PET-OMat-S (machine-learned potential) run on Ga7P3Sb4 in R3m, #160 (remark: without LO-TO splitting) finished: maximum zone-center phonon frequency (no LO-TO splitting) = 339 cm⁻¹
PET-OMat-S (machine-learned potential) run on NaPdSi2 in Cmcm, #63 (remark: without LO-TO splitting) finished: maximum zone-center phonon frequency (no LO-TO splitting) = 425 cm⁻¹
PBEsol run on YAgTe2 in P-421m, #113, -2% uniaxial strain parallel to [110] (remark: without LO-TO splitting) finished: maximum zone-center phonon frequency (no LO-TO splitting) = 190 cm⁻¹
r2SCAN run on ordered GaSb0.75P0.25 in P-43m, #215 (remark: without LO-TO splitting) finished: maximum zone-center phonon frequency (no LO-TO splitting) = 309 cm⁻¹
SevenNet-l3i5 (machine-learned potential) run on Mg5Zn2O7 in R-3m, #166 (remark: without LO-TO splitting) finished: maximum zone-center phonon frequency (no LO-TO splitting) = 607 cm⁻¹
PET-OMAD-S (machine-learned potential) run on InBAs2 in P-4m2, #115, +4.5% biaxial strain in (001), no Poisson relaxation (remark: without LO-TO splitting) finished: maximum zone-center phonon frequency (no LO-TO splitting) = 522 cm⁻¹
SevenNet-l3i5 (machine-learned potential) run on Cu2ScGaO4 in P-3m1 (remark: without LO-TO splitting) finished: maximum zone-center phonon frequency (no LO-TO splitting) = 730 cm⁻¹
PET-MAD-S 1.6 (machine-learned potential) run on rutile-type zirconia in P42/mnm, #136, +3.6% biaxial strain in (001), no Poisson relaxation (remark: without LO-TO splitting) finished: maximum zone-center phonon frequency (no LO-TO splitting) = 704 cm⁻¹ [expt.: unstrained ZrO2 (monoclinic, P21/c): highest zone-centre phonon = 753 cm⁻¹ (powder, Raman spectroscopy)]
PBE+D3(BJ) run on ordered W0.5Mo0.5S2 in P-6m2, #187, +3% biaxial strain in (0001), no Poisson relaxation (remark: without LO-TO splitting) finished: maximum zone-center phonon frequency (no LO-TO splitting) = 452 cm⁻¹
MACE-MPA-0 (machine-learned potential) run on antifluorite Mg2Sn in Fm-3m, at 0.5 GPa (remark: without LO-TO splitting) finished: maximum zone-center phonon frequency (no LO-TO splitting) = 202 cm⁻¹ [expt.: Mg2Sn (antifluorite, Fm-3m) at ambient pressure: highest zone-centre phonon = 221 cm⁻¹ (ceramic, 300 K, Raman spectroscopy)]
PBE run on Li2PdH4 in I4/mmm, #139 (remark: without LO-TO splitting) finished: maximum zone-center phonon frequency (no LO-TO splitting) = 1886 cm⁻¹
CHGNet 0.3.0 (machine-learned potential) run on Al3PAs2 in Imm2, at 1.5 GPa (remark: without LO-TO splitting) finished: maximum zone-center phonon frequency (no LO-TO splitting) = 319 cm⁻¹
vdW-DF-cx run on Li2CuAs in Fm-3m, #225 (remark: without LO-TO splitting) finished: maximum zone-center phonon frequency (no LO-TO splitting) = 401 cm⁻¹
PBE run on NbCo2Al in P4/mmm (remark: without LO-TO splitting) finished: maximum zone-center phonon frequency (no LO-TO splitting) = 336 cm⁻¹
MACE-MPA-0 (machine-learned potential) run on TiSn2SiO8 in P-1, #2 (remark: without LO-TO splitting) finished: maximum zone-center phonon frequency (no LO-TO splitting) = 781 cm⁻¹
PET-MAD-S 1.6+D3(BJ) (machine-learned potential) run on K5LiS3 in P-62m, #189 (remark: without LO-TO splitting) finished: maximum zone-center phonon frequency (no LO-TO splitting) = 428 cm⁻¹
PBE+D3(BJ) run on GeSe2 in P-3m1 (remark: without LO-TO splitting) finished: maximum zone-center phonon frequency (no LO-TO splitting) = 275 cm⁻¹
PET-OMat-S (machine-learned potential) run on ordered GaP0.25As0.75 in Amm2, #38, in the unit cell of In4PAs3 (remark: without LO-TO splitting) finished: maximum zone-center phonon frequency (no LO-TO splitting) = 239 cm⁻¹
PBEsol run on Cs2AgAsCl6 in P4/mmm, #123 (remark: without LO-TO splitting) finished: maximum zone-center phonon frequency (no LO-TO splitting) = 252 cm⁻¹
SevenNet-0 (machine-learned potential) run on V2RuCoSi2 in R-3m, #166 (remark: without LO-TO splitting) finished: maximum zone-center phonon frequency (no LO-TO splitting) = 321 cm⁻¹
RPBE run on boron phosphide, 2D sheet (remark: without LO-TO splitting) finished: maximum zone-center phonon frequency (no LO-TO splitting) = 944 cm⁻¹
PBE run on cupric oxide in P42/mmc, #131 (remark: without LO-TO splitting) finished: maximum zone-center phonon frequency (no LO-TO splitting) = 522 cm⁻¹ [expt.: CuO (monoclinic (tenorite), C2/c): highest zone-centre phonon = 625 cm⁻¹ (powder, 300 K, Raman spectroscopy)]
PBEsol run on C7Si5 in C2, #5 (remark: without LO-TO splitting) finished: maximum zone-center phonon frequency (no LO-TO splitting) = 961 cm⁻¹
r2SCAN run on MoSiC2 in P3m1, #156, +3% uniaxial strain parallel to [0001] (remark: without LO-TO splitting) finished: maximum zone-center phonon frequency (no LO-TO splitting) = 785 cm⁻¹